Computed values

## L10 NiFe in P4/mmm, Cu substituting for Ni, 25% Cu
PBEsol results
lattice constant a: 2.468 Å
lattice constant c: 3.579 Å
mean distance from the doped site to its 12 nearest neighbours: 2.489 Å
change in volume per atom: 1.338 %

## zinc-blende CdSe in F-43m, (110) surface, 13.1 Å film
PBE results
surface energy: 0.3 J/m2

## hexagonal MoTaTe4 in P-6m2, neutral Mo-on-Ta antisite, 24-atom cell
revPBE results
remark: doubtful: the cells may differ in a second way, such as a distortion that only some of them made, so their differences needn't come from the stated change
density of states within about 0.4 eV of the Fermi level: 0.349 states/eV per atom

## orthorhombic CoNiSi2(110) slab in Pmm2, 8.6 Å film
r²SCAN+rVV10 results
net moment: 0.1 μB/atom

## orthorhombic HfTiO4(110) slab in Pmc2_1, 10.7 Å film
PBEsol results
mean distance to the nearest neighbour: 1.873 Å
distance between the film's outermost nuclei: 9.366 Å
shortest distance between two atoms: 1.783 Å

## Si2N2O, (010) film, about 8 Å thick
PBEsol results
ionization energy: 6.6 eV

## monoclinic Si5C7 in Cm
PBEsol results
energy of formation: 0.4 eV/atom

## LaAuGe in P63mc, neutral Ge vacancy, 24-atom cell
PBE results
density of states within about 0.4 eV of the Fermi level: 0.427 states/eV per atom

## trigonal Sn4SiGe3 in P3m1, neutral Li interstitial defect, 32-atom cell, from the pure elements
SCAN results
remark: doubtful: it includes the strain energy of another functional's geometry
defect formation energy: -0.2 eV

## wurtzite SiGe in P63mc, (11-20) surface, 9.9 Å film, hydrogen-capped
PBE results
surface energy relative to the bulk and H2 molecules: 0.229 J/m²

## WMo2S4Te2, two-dimensional structure
HSE06 results
ionization energy: 5.6 eV

## D019 Mg3Cd(10-11) slab, 7.4 Å film
LDA results
work function: 3.9 eV

## wurtzite InAs in P63mc, (10-10) surface, 7.4 Å film
PBEsol results
ionization energy: 4.9 eV
measured: InAs (F-43m): ionisation energy = 5.31 eV (photothreshold)

## orthorhombic Fe3Co(010) slab in Immm, 7.9 Å film
r2SCAN results
remark: doubtful: it includes the strain energy of another functional's geometry
surface energy: 2.6 J/m2

## orthorhombic TaIrSi(010) slab in Pnma, 5.7 Å film
PBE results
work function: 4.7 eV

## rhombohedral Ga2SeS in R3m, two-dimensional structure, 1 layer
HSE06@PBE results
remark: doubtful
electron affinity: 3.6 eV

## tetragonal TiHfCN in I-4m2
r2SCAN results
lattice constant a: 4.445 Å
lattice constant c: 8.927 Å

## Si2CN4 in Aea2, (100) surface, 13.8 Å film
LDA results
electron affinity: 3.3 eV

## trigonal In2Ga3AlSb6 in P3m1, neutral Al-on-In antisite (site 1 of 2), 36-atom cell, from the pure elements
PBEsol results
remark: doubtful: it includes the strain energy of another functional's geometry
defect formation energy: -0.3 eV

## MoP in P-6m2, (11-20) surface, 8.0 Å film
optB88-vdW results
density of states within about 0.2 eV of the Fermi level: 0.935 states/eV per atom

## 4H diamond (C) in P63/mmc
non-SCC DFTB+LJ (tight binding) results
volume: 6 Å³/atom
measured: C (Fd-3m): volume = 5.67 Å³/atom (diffraction)

## trigonal PtNiTe2 in P-3m1, neutral Te-on-Pt antisite, 36-atom cell, from the pure elements
PBEsol results
remark: doubtful: it includes the strain energy of another functional's geometry
defect formation energy: 2.0 eV

## C14 ScFe2 in P6_3/mmc
LDA results
density of states within about 0.4 eV of the Fermi level: 1.038 states/eV per atom
spin polarisation near the Fermi level: -0.85 %
largest spin moment on one atom: 1.367 μB

## Na6Cl5Br in C2/m, neutral Na vacancy (next to 1 Br and 5 Cl), 36-atom cell, from the pure elements
PBEsol results
defect formation energy: 4.8 eV